Simulation summary

DFT (PBEsol) run on tetragonal Zn₃S₂Se (P4̄m2, No. 115) finished: volume = 20.3 A^3/atom
GFN1-xTB (tight binding) run on Ru finished: volume = 14.1 A^3/atom; vs experiment: volume = 13.57 Å³/atom (diffraction)
PET-OMAD-S (machine-learned potential) run on orthorhombic Hg₈SeTe₇ (Pmm2, No. 25), (001) plane strained biaxially by -1.2% finished: volume = 33.7 A^3/atom
DFT (PBEsol) run on tetragonal ZnFe₂Si (P4/mmm, No. 123) finished: volume = 11.0 A^3/atom
r2SCAN meta-GGA run on triclinic RbPH (P1, No. 1) finished: volume = 28.7 A^3/atom
HSE06 hybrid DFT run on rhombohedral Ga₂In₂AsSb₃ (R3̄m, No. 166) finished: volume = 24.5 A^3/atom
MACE-MPA-0 (machine-learned potential) run on orthorhombic In₄SeS (Amm2, No. 38), (001) plane strained biaxially by +0.5% finished: volume = 27.7 A^3/atom
DFT (PBEsol) run on orthorhombic Cu₄Ni₈Nb₃Ta (Fmm2, No. 42), at p = 10 GPa finished: volume = 11.7 A^3/atom
HSE06 hybrid DFT run on hexagonal Na₂SeS (P6₃mc, No. 186), (101̄0) plane strained biaxially by +0.8% finished: volume = 24.1 A^3/atom
DFT (PBEsol) run on rhombohedral Mo₂Ti₂WC₅ (R3m, No. 160), (0001) plane strained biaxially by -1.2% finished: volume = 9.9 A^3/atom
r2SCAN+D3(BJ) run on triclinic Mo₄S₆TeSe (P1, No. 1) finished: volume = 19.2 A^3/atom
DFT (PBEsol) run on tetragonal CuAl₂ (I4/mmm, No. 139) finished: volume = 14.3 A^3/atom; vs experiment: CuAl2 (I4/mcm): volume = 14.96 Å³/atom (diffraction)
HSE06 hybrid DFT run on tetragonal Al₅Pt₂Ti (I4/mmm, No. 139), -2.4% [100] uniaxial strain finished: volume = 15.0 A^3/atom
HSE06 hybrid DFT run on R-Nb₂O₅ finished: volume = 13.8 A^3/atom; vs experiment: volume = 14.64 Å³/atom (diffraction)
PET-MAD-S 1.6 (machine-learned potential) run on cubic In₃Sr (Pm3̄m, No. 221) finished: volume = 27.9 A^3/atom
r2SCAN meta-GGA run on monoclinic Zn₃Cd₂SeSTe₃ (Cm, No. 8), ordered Cm structure with 56% unlike-atom pairs finished: volume = 28.0 A^3/atom
DFT (PBEsol) run on orthorhombic CoHfGe (Pnma, No. 62), +1.5% [010] uniaxial strain finished: volume = 14.9 A^3/atom
DFT (PBEsol) run on In5Ga3N4As4 (R3m) finished: volume = 19.5 A^3/atom
PET-OMAD-S (machine-learned potential) run on monoclinic GaAlIn₈P₆Sb₄ (C2, No. 5) finished: volume = 27.7 A^3/atom
PET-OMAD-S (machine-learned potential) run on rhombohedral Ge₇SSe₅Te (R3m, No. 160) finished: volume = 22.2 A^3/atom
MACE-MPA-0 (machine-learned potential) run on cubic BiSnAu (P4̄3m, No. 215) finished: volume = 27.9 A^3/atom
SevenNet-l3i5 (machine-learned potential) run on rhombohedral V₂Zr₂C₃N (R3̄m, No. 166) finished: volume = 10.9 A^3/atom
r2SCAN meta-GGA run on rhombohedral ZnSiO₃ (R3̄c, No. 167) finished: volume = 8.4 A^3/atom; vs experiment: ZnSiO3 (C2/c): volume = 11.05 Å³/atom (diffraction)
CHGNet 0.3.0 (machine-learned potential) run on triclinic Pt₈SeS₇ (P1, No. 1), +1.6% [010] uniaxial strain finished: volume = 18.0 A^3/atom